Calculations on orthorhombic TaWMo2 (Cmm2) with MACE-MPA-0 (machine-learned potential) yield a volume of 16 Å³/atom.

Experimentally, TiN (Fm-3m) has a volume of 9.51 Å³/atom (diffraction). With PET-OMat-S (machine-learned potential), we obtain for TiN (titanium nitride) a volume of 10 Å³/atom.

Calculations on TlGaSeS (Fmmm) with PET-OMAD-S (machine-learned potential) yield a volume of 24 Å³/atom.

Calculations on cubic NaAu (sodium auride) (Pm-3m) with PET-OMat-S (machine-learned potential) yield a volume of 22 Å³/atom.

Measurements on Al2Ge2O7 (C2/c) find a volume of 11.39 Å³/atom (diffraction). Calculations on Al2Ge2O7 (C2/c) with SevenNet-0 (machine-learned potential) yield a volume of 12 Å³/atom.

Calculations on monoclinic YAl3P4 (Cm) with MACE-MPA-0 (machine-learned potential) yield a volume of 23 Å³/atom.

Calculations on tetragonal SnPbSeTe (I-4m2) with SevenNet-l3i5 (machine-learned potential) yield a volume of 32 Å³/atom.

With SevenNet-0 (machine-learned potential), we obtain for monoclinic Au3Cd2 (C2/m) a volume of 19 Å³/atom.

Measurements on ZnO (P63mc) find a volume of 11.90 Å³/atom (298 K, diffraction). With DFT (PBE), we obtain for wurtzite ZnO (P63mc) a volume of 12 Å³/atom.

With SevenNet-0 (machine-learned potential), we obtain for Hf3CoRu2B3 (Amm2) a volume of 13 Å³/atom.

Calculations on monoclinic Mg2Zn5CdO8 (Pm) with WC yield a volume of 12 Å³/atom.

As measured, Te (P3121) has a volume of 33.94 Å³/atom (diffraction). With r2SCAN meta-GGA, we obtain for trigonal Te (P3121) a volume of 36 Å³/atom.

Experimentally, CsSnI3 (Pnma) has a volume of 43.59 Å³/atom (300 K, diffraction). Calculations on orthorhombic CsSnI3 (cesium tin iodide) (Pnma) with PET-OMat-S (machine-learned potential) yield a volume of 47 Å³/atom.

Calculations on Mg2ZnSi2 (P2/c) with r2SCAN meta-GGA yield a volume of 19 Å³/atom.

When CoFe (Pm-3m) is measured, the volume is 11.66 Å³/atom (diffraction). Calculations on B2 CoFe with DFT (PBEsol) yield a volume of 11 Å³/atom.

Calculations on tetragonal MnFe2Co (P4mm) with PET-OMat-S (machine-learned potential) yield a volume of 11 Å³/atom.

With MACE-MPA-0 (machine-learned potential), we obtain for orthorhombic TaMo5 (Cmmm) a volume of 16 Å³/atom.

With DFT (PBEsol), we obtain for Ta3Si5Ge (C2) a volume of 15 Å³/atom.

Experiment gives Ti (Im-3m) a volume of 17.68 Å³/atom (298 K, diffraction). Calculations on cubic Ti (titanium) (Im-3m) with EAM (force field) yield a volume of 18 Å³/atom.

With AM05, we obtain for monoclinic Ga2Sc3InN6 (Cm) a volume of 11 Å³/atom.

With PET-OMat-S (machine-learned potential), we obtain for trigonal CrPtTe2 (P-3m1) a volume of 22 Å³/atom.

Calculations on monoclinic Bi4Sb4S6Te5Se (Pm) with rev-vdW-DF2 yield a volume of 29 Å³/atom.

Experimentally, HfO2 (P21/c) has a volume of 11.53 Å³/atom (diffraction). With DFT (PBE), we obtain for monoclinic HfO2 (P21/c) a volume of 12 Å³/atom.

With MACE-MPA-0 (machine-learned potential), we obtain for monoclinic Ta4Nb2O15 (Cm) a volume of 13 Å³/atom.

With DFT (PBE), we obtain for K2LaScNb4O12 (I4/mmm) a volume of 13 Å³/atom.

With DFT (PBE), we obtain for hexagonal Li9Si4 (P63/mmc) a volume of 15 Å³/atom.

With DFT (PBEsol), we obtain for cubic Ti4CN3 (Pm-3m) a volume of 9 Å³/atom.

Calculations on Li2Mg (Cmcm) with MEAM (force field) yield a volume of 21 Å³/atom.

With MACE-MPA-0 (machine-learned potential), we obtain for monoclinic Sc3AlIn2N6 (C2/m) a volume of 12 Å³/atom.

Experiment gives CdSe (P63mc) a volume of 28.05 Å³/atom (diffraction). With PET-OMAD-S (machine-learned potential), we obtain for wurtzite cadmium selenide (P63mc) a volume of 28 Å³/atom.

Calculations on orthorhombic TiGeO4 (Cmmm) with rigid-ion Morse (force field) yield a volume of 10 Å³/atom.

With PET-OMAD-S+D3(BJ) (machine-learned potential), we obtain for HgZnSSe (P3m1) a volume of 23 Å³/atom.